Within HSE, NTe (Cmcm, No. 63) (starting from the Cmcm structure) is found to have a computed band gap of 0.00 eV.
Within GGA-PBEsol, palladium disulfide (PdS$_{2}$) (Pnnm, No. 58) ((100)-plane biaxial strain: +3.6%, cell clamped out of plane) is found to have a density of states within about 0.2 eV of the Fermi level of 0.576 states/eV per atom, an energy relative to the unstrained cell of 30.76 meV/atom and a mean in-plane stress, positive in tension of 7.258 GPa.
Within r²SCAN, Zn$_{2}$MgWO$_{6}$ (P2$_{1}$/c, No. 14) (remark: doubtful) is found to have a hole mass (harmonic mean over directions) of 1.611 m_e.
Within GGA-PBEsol, CsBe$_{4}$As$_{3}$ (P4/mmm, No. 123) (+1.5% strain applied along the [001] axis) is found to have a hole mass (harmonic mean over directions) of 0.247 m_e, an energy relative to the unstrained cell of 0.846 meV/atom and a uniaxial stress, positive in tension of 1.008 GPa.
Within r2SCAN+rVV10, Ba$_{2}$MnAl$_{2}$O$_{6}$ (R$\bar{3}$m, No. 166) is found to have a largest spin moment on one atom of 4.505 μB.
Within GGA-PBEsol, La$_{2}$Y$_{3}$PdPt (P$\bar{1}$, No. 2) (+1.5% (001) biaxial strain) is found to have a density of states within about 0.4 eV of the Fermi level of 1.174 states/eV per atom, an energy relative to the unstrained cell of 3.193 meV/atom and a mean in-plane stress, positive in tension of 1.206 GPa.
AuCu$_{2}$GaS$_{4}$ (I$\bar{4}$2m, No. 121) (+2% (001) biaxial strain) was studied in MS2, where its computed band gap equals 0.00 eV.
NiPt (Pmma, No. 51) was studied in PBEsol+DMFT, where its largest lasting moment of a d shell in the paramagnet equals 0.376 μB, its largest instantaneous moment of a d shell equals 1.070 μB and its mass enhancement of the quasiparticles equals 1.696.
Within PET-OMAD-S (machine-learned potential), mercuric tungstate (HgWO$_{4}$) (I4$_{1}$/a, No. 88) is found to have a volume of 12.9 Å³ per atom. Measurements on HgWO4 (C2/c) find a volume of 13.47 Å³/atom (295 K, diffraction).
Within HSE06+D3, ruthenium tetraoxide (RuO$_{4}$) (C2/c, No. 15) (+2% (001) biaxial strain) is found to have a volume of 16.9 Å³ per atom.
Within GGA-PBEsol, SnSi$_{5}$C$_{6}$ (R3, No. 146) ([0001] axis strained by -3%, remaining dimensions unchanged) is found to have a hole mass (harmonic mean over directions) of 0.738 m_e, an energy relative to the unstrained cell of 16.01 meV/atom and a uniaxial stress, positive in tension of -15.48 GPa.
rock-salt yttrium(III) nitride (+0.8% (110) biaxial strain) was studied in r²SCAN, where its energy relative to the unstrained cell equals 2.072 meV/atom and its mean in-plane stress, positive in tension equals 3.020 GPa.
C$_{4}$H$_{10}$Se (P2$_{1}$, No. 4) was studied in DD-r2SCANH, where its computed smallest direct gap equals 6.424 eV.
Within PET-OMAD-S (machine-learned potential), TaZrInAl (P4mm) (remark: without LO-TO splitting) is found to have a highest zone-center phonon of 319 cm⁻¹.
Within vdW-DF-cx, carbon dioxide (CO$_{2}$) (Fm$\bar{3}$m, No. 225) is found to have a volume of 7.4 Å³ per atom. In the lab, CO2 (Pa-3) shows a volume of 14.82 Å³/atom (150 K, diffraction).
Within GGA-PBEsol, TiPtNiZn (I-4m2) is found to have a density of states within about 0.2 eV of the Fermi level of 0.655 states/eV per atom and a mean Fermi velocity of 1.546 10⁵ m/s.